Computed values

With B3LYP, we obtain for ferberite (FeWO₄) (space group P2/c) (remark: in its own antiferromagnetic order) a net moment of 0.00 μB per atom. Calculations on monoclinic MgGa₂S₄ (space group C2/c) (on the r2SCAN+D4 structure) with DFT-r2SCAN (remark: of the electrons alone, at long wavelengths) yield a refractive index of 2.28 and a birefringence of 0.0672. With optB88-vdW, we obtain for NdScO3 (space group Pnma) an energy of formation of -3.79 eV per atom. Calculations on SrGa2S4 (space group Fddd) with BEEF-vdW yield a volume of 24.6 Å³ per atom. Calculations on orthorhombic FeOCl (space group Pmmn) with DFT-r2SCAN yield a volume of 17.0 Å³ per atom. When FeOCl (Pmmn) is measured, the volume is 16.47 Å³/atom (diffraction). With LAK, we obtain for orthorhombic Mo₂BC (space group Cmcm) an elastic constant C33 of 567 GPa, an elastic constant C44 of 170 GPa and an elastic constant C66 of 176 GPa. With vdW-DF3-opt2, we obtain for cubic SrF₂ a TO phonon at Γ of 220 cm⁻¹. Measurements on it find a zone-centre TO phonon of 217 cm⁻¹ (fluorite, F1u mode, infrared). With r2SCANh, we obtain for α-CaH₂ a lattice constant a of 5.888 Å, a lattice constant b of 3.555 Å and a lattice constant c of 6.759 Å. As measured, CaH2 (Pnma) has a = 5.945, b = 3.592, c = 6.805 Å (powder X-ray diffraction, on the paper's own axes). With DFT-r2SCAN, we obtain for CdSiP₂ chalcopyrite a volume of 21.2 Å³ per atom. With RPA, we obtain for AlB2-type MnB₂ (space group P6/mmm) (on the r2SCAN structure) a cohesive energy of 4.85 eV per atom. With r2SCAN0, we obtain for monoclinic TaCl₅ (space group C2/m) an energy of formation of -1.61 eV per atom. In experiments on TaCl5 (C2/m), the formation enthalpy is -859 kJ/mol, or -1.484 eV/atom (monoclinic, 298 K). With LAK, we obtain for tetragonal BaMn₂Sb₂ (space group I4/mmm) an energy of formation of -0.66 eV per atom. With DFT (LDA), we obtain for inverse spinel CoFe₂O₄ (space group Imma) (remark: in the model cell's axes, which needn't be the real crystal's) an elastic constant C11 of 343 GPa, an elastic constant C12 of 198 GPa, an elastic constant C13 of 209 GPa, an elastic constant C33 of 346 GPa, an elastic constant C44 of 65.5 GPa and an elastic constant C66 of 57.8 GPa. With r2SCAN-L, we obtain for monoclinic NiP₂ (space group C2/c) an energy of formation of -0.38 eV per atom. Experimentally, it has a formation enthalpy of -129 kJ/mol (powder, thermochemical tables). With rev-vdW-DF2, we obtain for spinel-type K₂Hg(CN)₄ a volume of 23.9 Å³ per atom. In experiments on it, the volume is 23.61 Å³/atom (diffraction). Calculations on rock-salt VO with DFT-PBEsol (remark: in its own antiferromagnetic order) yield a net moment of 0.00 μB per atom. With G₀W₀@r2SCAN, we obtain for cubic LiZnN (space group F4̄3m) (on the r2SCAN structure) a computed least direct gap of 2.00 eV. In experiments on LiZnN (F-43m), the band gap is 1.91 eV (at an unstated temperature). With DFT-HSE06, we obtain for scheelite-type CaWO₄ an energy of formation of -2.67 eV per atom. Experimentally, it has a formation enthalpy of -392.5 kcal/mol (298 K). Calculations on Cu₂MnAl Heusler alloy with r2SCAN0 yield a spin moment of Mn of 4.26 μB. Experiment gives it an ordered moment of 3.7 μB (for Mn, 77 K, neutron diffraction). Calculations on D022 NbAl₃ with PBE0 yield a lattice constant a of 3.825 Å and a lattice constant c of 8.583 Å. As measured, it has a = 3.845, c = 8.601 Å (D0_22). With optB88-vdW, we obtain for cubic UO (space group Fm3̄m) a net moment of 1.03 μB per atom. Calculations on Bi2Mo3O12 (space group P21/c) with DFT-r2SCAN yield a computed band gap of 2.89 eV. In the lab, Bi2Mo3O12 (P21/c) shows a band gap of 2.88 eV. With DFT-PBE, we obtain for orthorhombic YFeO₃ a spin moment of Fe of 3.54 μB. Calculations on double perovskite Sr₂YTaO₆ with DFT-r2SCAN yield an energy of formation of -3.47 eV per atom.